Computed values

We ran DFT-PBE on Mn3SnC in No. 221 (using the Mn3GeC cell parameters) and found that its N(E) within ~0.2 eV of E_F is 0.686 states/eV per atom, its near-E_F spin polarization is -39.09 % and its maximum site-projected spin moment is 0.992 Bohr magnetons. Experiment gives unstrained Mn3SnC (cubic antiperovskite, Pm-3m) an ordered moment of 2.4 μB (powder, for Mn, neutron diffraction).

We ran DFT-r2SCAN on Au2CuSn in P-6m2 and found that its N(E) within ~0.2 eV of E_F is 0.330 states/eV per atom and its mean carrier speed at the Fermi energy is 9.820 10⁵ m/s.

When Ag3Cu3Al2 in No. 166 is calculated with DFT-r2SCAN, the N(E) within ~0.2 eV of E_F is 0.263 states/eV per atom.

When ordered NaMg0.5Cd0.5 in No. 194 (ε_[1-100] = +4.5%, uniaxial) is calculated with DFT-PBE, the N(E) within ~0.2 eV of E_F is 0.476 states/eV per atom, the strain energy is 4.847 meV per atom and the axial stress under uniaxial loading (tensile positive) is 1.057 GPa.

When LaY in No. 160 ((0001) in-plane biaxial strain of -1.5%) is calculated with DFT-r2SCAN, the N(E) within ~0.2 eV of E_F is 1.418 states/eV per atom, the strain energy is 4.005 meV per atom and the avg. in-plane stress (+ = tension) is -1.222 GPa.

We ran DFT-PBEsol on VSi in No. 38 (ε_[001] = -1%, uniaxial) and found that its N(E) within ~0.2 eV of E_F is 0.545 states/eV per atom and its mean carrier speed at the Fermi energy is 4.460 10⁵ m/s.

When CeO in No. 225 ((111) in-plane biaxial strain of -1.5%) is calculated with PBE+SOC (remark: doubtful), the N(E) within ~0.2 eV of E_F is 1.533 states/eV per atom.

We ran DFT-PBEsol on Cd4Sb2Se in No. 187 and found that its N(E) within ~0.2 eV of E_F is 0.159 states/eV per atom.

We ran DFT-PBE on GeTe in No. 194 (remark: doubtful) and found that its N(E) within ~0.2 eV of E_F is 0.120 states/eV per atom.

We ran DFT-PBE on W2MoSi6 in No. 12 ([001] axis strained by +2.4%, remaining dimensions unchanged) (remark: doubtful) and found that its N(E) within ~0.2 eV of E_F is 0.096 states/eV per atom.

When Ti2CS2 in I4/mmm (at 8 GPa) is calculated with DFT-PBEsol (remark: doubtful), the N(E) within ~0.2 eV of E_F is 0.304 states/eV per atom.

We ran DFT (LDA) on Pd3Fe in Pm-3m (on the lattice of Ni3Fe) and found that its N(E) within ~0.2 eV of E_F is 1.064 states/eV per atom, its mean carrier speed at the Fermi energy is 3.041 10⁵ m/s, its near-E_F spin polarization is -45.29 % and its maximum site-projected spin moment is 2.573 Bohr magnetons. Measurements on unstrained Pd3Fe (Cu3Au type, Pm-3m) find an ordered moment of 2.72 μB (for Fe, ordered state).

We ran PW91 on NiAs-type SnCu and found that its N(E) within ~0.2 eV of E_F is 0.332 states/eV per atom and its mean carrier speed at the Fermi energy is 11.04 10⁵ m/s.

We ran DFT-PBE on Co2NiPt in No. 139 and found that its N(E) within ~0.2 eV of E_F is 1.122 states/eV per atom, its mean carrier speed at the Fermi energy is 3.057 10⁵ m/s, its near-E_F spin polarization is -72.34 % and its maximum site-projected spin moment is 1.896 Bohr magnetons.

When Ba2HfTaO6 in No. 123 (ε_[001] = -1.2%, uniaxial) is calculated with DFT-PBE (remark: doubtful: the k-mesh, or the interpolation on it, may be too coarse), the N(E) within ~0.2 eV of E_F is 0.197 states/eV per atom.

We ran DFT-PBE on Zn4Sb2S in No. 123 (remark: doubtful) and found that its N(E) within ~0.2 eV of E_F is 0.354 states/eV per atom.

We ran rSCAN on hcp Ru in P63/mmc (-1.6% biaxial strain in the (10-10) plane) and found that its N(E) within ~0.2 eV of E_F is 0.770 states/eV per atom and its mean carrier speed at the Fermi energy is 7.098 10⁵ m/s.

We ran RPBE on InGaTe2 in R-3m and found that its N(E) within ~0.2 eV of E_F is 0.422 states/eV per atom and its mean carrier speed at the Fermi energy is 9.184 10⁵ m/s.

When MoNiSi in F-43m is calculated with revPBE, the N(E) within ~0.2 eV of E_F is 0.992 states/eV per atom, the mean carrier speed at the Fermi energy is 2.086 10⁵ m/s, the near-E_F spin polarization is 21.51 % and the maximum site-projected spin moment is 0.857 Bohr magnetons.

When AgIn in No. 123 ((001)-plane biaxial strain: +3.6%, cell clamped out of plane) is calculated with DFT-PBE, the N(E) within ~0.2 eV of E_F is 0.385 states/eV per atom, the mean carrier speed at the Fermi energy is 11.60 10⁵ m/s, the strain energy is 20.77 meV per atom and the avg. in-plane stress (+ = tension) is 3.576 GPa.

We ran PBE+D3(BJ) on NbSnSe2Te2 in No. 187 (pressure: 3 GPa) and found that its N(E) within ~0.2 eV of E_F is 0.508 states/eV per atom.

We ran DFT-PBE on NiAu in No. 166 ((0001) in-plane biaxial strain of -3%) and found that its N(E) within ~0.2 eV of E_F is 1.197 states/eV per atom, its mean carrier speed at the Fermi energy is 3.030 10⁵ m/s, its near-E_F spin polarization is -64.83 %, its maximum site-projected spin moment is 0.427 Bohr magnetons, its strain energy is 23.47 meV per atom and its avg. in-plane stress (+ = tension) is -9.475 GPa.

We ran DFT (LDA) on CoNiSi4 in No. 166 (ε_[0001] = -1.5%, uniaxial) and found that its N(E) within ~0.2 eV of E_F is 0.173 states/eV per atom, its strain energy is 2.813 meV per atom and its axial stress under uniaxial loading (tensile positive) is -4.642 GPa.

When Cd3PAs in No. 67 is calculated with DFT (LDA), the N(E) within ~0.2 eV of E_F is 0.251 states/eV per atom.

When Li2TaOsO6 in No. 146 is calculated with DFT-PBE, the N(E) within ~0.2 eV of E_F is 0.269 states/eV per atom, the near-E_F spin polarization is 33.22 % and the maximum site-projected spin moment is 1.805 Bohr magnetons.

When CsLaTi2S6 in P-6m2 (at 3 GPa) is calculated with DFT-r2SCAN, the N(E) within ~0.2 eV of E_F is 0.229 states/eV per atom.

We ran DFT-PBEsol on IrCoGeSi in No. 4 (ε_[001] = +1%, uniaxial) (remark: doubtful: the average over energy may be far from the value at the Fermi level itself, and can even change the other way) and found that its N(E) within ~0.2 eV of E_F is 0.307 states/eV per atom.

When B2 AuMn in Pm-3m is calculated with MS2 (remark: not the ground state), the N(E) within ~0.2 eV of E_F is 0.446 states/eV per atom, the mean carrier speed at the Fermi energy is 8.667 10⁵ m/s, the near-E_F spin polarization is -33.29 % and the maximum site-projected spin moment is 3.961 Bohr magnetons. When AuMn (body-centred tetragonal, c/a < 1, P4/mmm) is measured, the ordered moment is 4.2 μB (for Mn).

We ran SCAN on IrNiGeSi in No. 6 ((001) in-plane biaxial strain of -0.75%) and found that its N(E) within ~0.2 eV of E_F is 0.327 states/eV per atom.

We ran PBE+D3(BJ) on VMoSe4 in No. 187 and found that its N(E) within ~0.2 eV of E_F is 0.258 states/eV per atom, its near-E_F spin polarization is -30.95 % and its maximum site-projected spin moment is 0.840 Bohr magnetons.

When HfZr2Nb2N5 in R3m (at 4 GPa) is calculated with r2SCAN+SOC, the N(E) within ~0.2 eV of E_F is 0.335 states/eV per atom.

We ran revPBE on TaNb2 in Fmmm (-2.4% biaxial strain in the (001) plane, other dimensions held) and found that its N(E) within ~0.2 eV of E_F is 1.400 states/eV per atom and its mean carrier speed at the Fermi energy is 4.781 10⁵ m/s.